Calculated properties

At the HSE level, CsYMnCl6 (No. 163) shows an average volume per atom of 34.6 Å3/atom.

According to r²SCAN, Pb7STe6 (No. 12) has an average volume per atom of 33.6 Å3/atom.

At the MACE-MPA-0 (machine-learned potential) level, Mn2Fe5Pd (No. 99) shows an average volume per atom of 12.4 Å3/atom.

According to HSE, Zr3Se (No. 63) has an average volume per atom of 20.6 Å3/atom.

According to AM05, HgPd2Ag (No. 225) has an average volume per atom of 16.3 Å3/atom.

According to MACE-MPA-0 (machine-learned potential), ordered Ta8Al0.5Ga0.5 (No. 12) (pressure: 2.5 GPa) has an average volume per atom of 17.7 Å3/atom.

According to GGA-PBEsol, Ti6C3S2 (No. 12) ((100) biaxial strain, ε = +2%) has an average volume per atom of 13.1 Å3/atom.

According to r²SCAN, Mg2HgSe2Te (Cm) has an average volume per atom of 29.5 Å3/atom.

According to GGA-PBEsol, CrRhPtPd (No. 99) ((100) biaxial strain, ε = -3%) has an average volume per atom of 13.1 Å3/atom.

According to PET-OMat-S (machine-learned potential), Ga2AlB2N5 (No. 160) (pressure: 3 GPa) has an average volume per atom of 9.1 Å3/atom.

At the PET-OMAD-S (machine-learned potential) level, CV2 (No. 60) (-1% [100] uniaxial strain) shows an average volume per atom of 10.6 Å3/atom. As measured, unstrained CV2 (Pbcn) has a volume of 10.99 Å³/atom (diffraction).

At the r2SCAN+SOC level, A15 V3Sn ((111) biaxial strain, ε = -1.5%) shows an average volume per atom of 14.9 Å3/atom. In experiments on unstrained V3Sn (Pm-3n), the volume is 14.99 Å³/atom (diffraction).